At the DFT (PBE) level, a (110)-oriented film of InZrCN (about 9 Å thick, orientation given in the ordered crystal's axes, with gallium in place of the outermost indium) shows a nearest-neighbor distance averaged over all atoms of 2.164 Å, a thickness d from the bottommost to the topmost atom of 7.026 Å and a nearest-neighbor distance between a substituted site and the rest of the film of 2.137 Å.
At the DFT (PBE) level, monoclinic CdZnCl4 (P2/m, #10) shows a computed direct band gap of 3.695 eV.
At the DFT (PBEsol) level, Bi_{Hf} in orthorhombic HfZr3CN3 (Amm2, #38) (sublattice concentration 1/4) shows an a-axis lattice constant of 3.256 Å, a b-axis length of 6.516 Å, a cell length c of 9.219 Å, an average distance from the dopant site to its 6 nearest neighbors of 2.408 Å and a lattice volume change on a per-atom basis of 2.409 %.
According to DFT-LDA, a freestanding sheet of hexagonal BP (P63/mmc, #194) (2-layer stack) has an electron affinity χ of 4.94 eV.
According to DFT (PBE), the (110) surface of B2 CoFe (Pm-3m) (11.9 Å film) has a total magnetic moment per atom of 2.22 μ_B/atom.
According to vdW-DF, the trigonal MoSiC2(11-20) surface (P3m1, #156) (6.2 Å slab) (remark: doubtful: it includes the strain energy of another functional's geometry) has a specific surface energy of 1.91 J/m^2.
According to r2SCAN meta-GGA, beta-Li3PO4 (Pmn21, #31) has a cell volume per atom of 9.6 Å3/atom. Measurements on Li3PO4 (Pmn21) find a volume of 9.72 Å³/atom (diffraction).
At the DFT-LDA level, a freestanding sheet of monoclinic NiCrO4 (C2/m, #12) (2-layer stack) shows a cleaving energy of 0.39 J/m^2.
At the revPBE+D3 level, the NaCl-type BaS(110) surface (6.7 Å slab) shows an ionisation energy of 2.71 eV. Measurements on BaS (cubic, Fm-3m) find an ionisation energy of 4.9 eV (298 K, photoelectric threshold).
At the DFT (PBE) level, the (100) surface of TiTaAl4 (P2/m) (12.1 Å film) shows a computed Eg of 0.00 eV.
At the DFT (PBEsol) level, Zr substituting for Hf in C15 HfW2 (Fd-3m) (1 in 8) shows an a-axis lattice constant of 7.546 Å, an average distance from the dopant site to its 16 nearest neighbors of 3.167 Å and a lattice volume change on a per-atom basis of 0.186 %.
At the DFT (PBEsol) level, tetragonal BaCaH4Ge2O8 (I-4, #82) (remark: doubtful: the cell and its end members may not have kept one structure) shows an energy of mixing ΔE_mix (reference states: BaH2GeO4 and CaH2GeO4, both in space group I-42d) of 23.55 meV/atom.
At the DFT (PBEsol) level, Se_{P} in tetragonal Li2Fe2PAs (P4mm, #99) (sublattice concentration 1/4) (remark: doubtful: it includes the strain energy of another functional's geometry) shows a substitution energy E_sub of 0.58 eV.
At the DFT (PBEsol) level, S_{P} (site 3 of 6) in trigonal Ga2AlP3 (P3m1, #156) (dopant: S, 5.56%) (remark: doubtful) shows a total spin moment ms of the cell of 0.334 μB and a maximum local spin moment of 0.019 μB.
At the r2SCAN meta-GGA level, the monoclinic MoRuGe2(100) surface (P21, #4) (9.8 Å slab) shows an electronic DOS in a window of about ±0.2 eV centered on the Fermi energy of 0.712 states/eV per atom.
At the DFT (PBE) level, the orthorhombic MnZnPd2(110) surface (Pmmm, #47) (9.0 Å slab) shows a workfunction of 4.59 eV.
According to r2SCAN meta-GGA, cubic BaCl2 (Fm-3m) has an a-axis lattice constant of 7.333 Å. Measurements on it find a = 7.34 Å (fluorite).
According to PW91, the orthorhombic FeCoB(110) surface (Fmmm, #69) (7.1 Å slab) (remark: doubtful: it includes the strain energy of another functional's geometry) has a specific surface energy of 2.46 J/m^2.
According to PBE0@PBE, a freestanding sheet of rhombohedral HfZr2Se6 (R-3, #148) (1L nanosheet) has an ionisation energy of 6.28 eV.
At the DFT (PBEsol) level, the hexagonal HfNi2Sb(10-10) surface (P63/mmc, #194) (3.6 Å slab) shows an electronic DOS in a window of about ±0.2 eV centered on the Fermi energy of 1.047 states/eV per atom.
According to PET-OMat-S+D3(BJ) (machine-learned potential), V_{Sc}^{0} (site 1 of 2) in orthorhombic Sc3InN4 (Cmmm, #65) (32 atoms per supercell, pure elements as reference) has an E_f of 9.39 eV.
According to DFT (PBE), Cd_{Ga} (site 2 of 2) in rhombohedral Ga2AlInO6 (R3, #146) (sublattice concentration 1/8) has a total spin moment ms of the cell of 1 μB and a maximum local spin moment of 0.067 μB.
At the PBEsol+D3(BJ) level, the monoclinic SiO2(010) surface (Cc, #9) (4.3 Å slab) shows a computed direct band gap of 5.978 eV. In experiments on bulk SiO2 (P42/mnm), the optical gap is 8.75 eV (single crystal, 290 K, optical absorption threshold).
At the DFT (PBEsol) level, marcasite FeTe2 (Pnnm, #58) (remark: doubtful: the gap is so narrow that the bands may be crossed or inverted) shows a computed direct band gap of 0.630 eV.
According to PBE+D3(BJ), the monoclinic AlInGa4P4As2(010) surface (Cm, #8) (17.8 Å slab) (remark: doubtful: it includes the strain energy of another functional's geometry) has a specific surface energy of 0.97 J/m^2.
According to DFT-LDA, the trigonal Ag2F(10-10) surface (P-3m1, #164) (10.0 Å slab) has a computed Eg of 0.00 eV. As measured, bulk Ag2F (P-3m1) has a band gap of 0 eV (a metal, no gap).
At the PET-OMAD-S (machine-learned potential) level, the (11-20) surface of Mg2Zn2S3Se (P3m1) (3.9 Å film) shows a specific surface energy of 0.38 J/m^2.
At the DFT (PBE) level, Cr4FeRu3N2 (I4/mmm) shows a computed Eg of 0.00 eV.
At the DFT (PBEsol) level, orthorhombic SnSiGe2O8 (Immm, #71) shows a hole effective mass (harmonic mean over directions) of 1.327 m_0, a polycrystalline shear modulus in the Voigt-Reuss-Hill approximation of 116.8 GPa, a Young's modulus E in the Hill approximation of 298.1 GPa, a highest Γ-point phonon frequency of the simulation cell of 849.7 1/cm and an energy of mixing ΔE_mix (reference states: SnGeO4 and SiGeO4, both in space group Cmmm) of 36.09 meV/atom.
According to DFT (PBEsol), a sheet of HfTiS4 (P2/m) (1 layer) has an ionisation energy of 6.24 eV.
According to r2SCAN meta-GGA, the beta-Si3N4(0001) surface (7.3 Å slab) has an ionisation energy of 6.01 eV.
According to DFT (PBEsol), Sn_{Se}^{0} (next to 1 Sn and 2 Ti) in a sheet of Ti3SnSe8 (36 atoms per supercell) has a computed gap between the highest occupied and lowest unoccupied levels of 0.000 eV.